ZnSiO3 (Ibam), Sn substitutional on Si, 25% Sn doping; PBEsol; lattice constant a 9.489 Å; lattice constant b 11.13 Å; lattice constant c 5.497 Å; mean distance from the doped site to its 4 nearest neighbours 1.939 Å; change in volume per atom 3.662 %
MgPb2S2Se (P3m1), neutral S vacancy (next to 6 Pb), 24-atom cell; PBEsol; calculated widest gap near the Fermi level 0.505 eV; calculated gap between filled and empty levels 0.505 eV
BaAu2SnS4 (I222), O substituting for S, 1 in 16; PBEsol; substitution energy -0.75 eV
In6AlAs4Sb3 (R3m), neutral In vacancy (site 1 of 6), 42-atom simulation cell, with respect to the elemental phases; HSE06 (remark: doubtful: it includes the strain energy of another functional's geometry); defect formation energy 2.66 eV
AlB2-type CrB2, Sn substitutional on Cr, 1 out of 8; PBEsol+SOC; density of states within about 0.4 eV of the Fermi level 0.576 states/eV per atom; net spin moment of the cell 11.39 μB; largest spin moment on one atom 1.856 μB; largest orbital moment on one atom, in size 0.023 μB
Sc2SbTe(11-20) (R3m), 6.0 Å thin film; LDA; work function 4.12 eV
LaPd8In2(010) (P-1), 6.2 Å thin film; PBEsol (remark: doubtful); density of states within about 0.2 eV of the Fermi level 0.397 states/eV per atom
LiO (Pnma); TASK; calculated band gap 3.59 eV; vs expt.: LiO (P63/mmc): optical gap 3.0 eV (powder, 295 K, UV/Vis diffuse reflectance)
WSi2C3(100) (I-4m2), 6.2 Å thin film; PBEsol; surface energy 2.04 J/m2
ZrTi2Si2 (P4/mbm); r2SCAN; energy of formation -0.78 eV/atom
ScCu5Sn2 (P4/mmm), Hf substitutional on Sc, 1 out of 4; r²SCAN+SOC; density of states within about 0.4 eV of the Fermi level 0.299 states/eV per atom
InGa3Al2As6 (P1), neutral Al vacancy, 36-atom simulation cell, with respect to the elemental phases; r2SCAN; defect formation energy 4.36 eV
PtTiNb2S8 (P3m1), neutral Pt-on-S antisite (site 2 of 8), 36-atom host supercell; PBEsol; density of states within about 0.4 eV of the Fermi level 0.396 states/eV per atom
ScAuAg, (110)-oriented film, thickness ~7 Å, Cu replacing the outermost Ag atoms; HISS; work function 3.96 eV
SrZn2F6(11-20) (P-31m), 8.0 Å thin film; r²SCAN+D3(BJ)-ATM; ionization energy 7.96 eV
Ti2CSb(10-10) (P63/mmc), 13.9 Å thin film; LDA; density of states within about 0.2 eV of the Fermi level 0.820 states/eV per atom
Mg2PdGa3 (P63/mmc); r2SCAN; energy of formation -0.38 eV/atom
Ga4Al2P3Sb3 (Cm); r2SCAN; lattice constant a 13.55 Å; lattice constant b 4.101 Å; lattice constant c 11.63 Å; β of the conventional cell 115.0 °
HgO (P3221), Mn substitutional on Hg, 1 out of 12; BEEF-vdW (remark: doubtful: the moment doesn't fit the electron count, so bands are partly filled on this k-mesh); net spin moment of the cell 4.558 μB; largest spin moment on one atom 4.010 μB
RbKBrI(110) (P4/mmm), 13.8 Å thin film; HSE06+D3(BJ); ionization energy 6.52 eV
NbAs2 (C2/m), (100) surface, 12.2 Å film; PBEsol; work function 4.68 eV
CdF2(110) (P42/mnm), 18.1 Å thin film; r²SCAN+SOC; surface energy 0.52 J/m2
Cr5Fe3(010) (Cmmm), 5.9 Å thin film; r2SCAN (remark: doubtful); mean distance to the nearest neighbour 2.421 Å; distance between the film's outermost nuclei 4.242 Å; shortest distance between two atoms 2.346 Å
CuAg3Mo2Te8 (F222); r²SCAN+rVV10; density 6.138 g/cm³; mean distance to the nearest neighbour 2.606 Å; lattice constant a 11.85 Å; lattice constant b 12.02 Å; lattice constant c 12.15 Å; mean distance from Cu to its 6 nearest neighbours 2.673 Å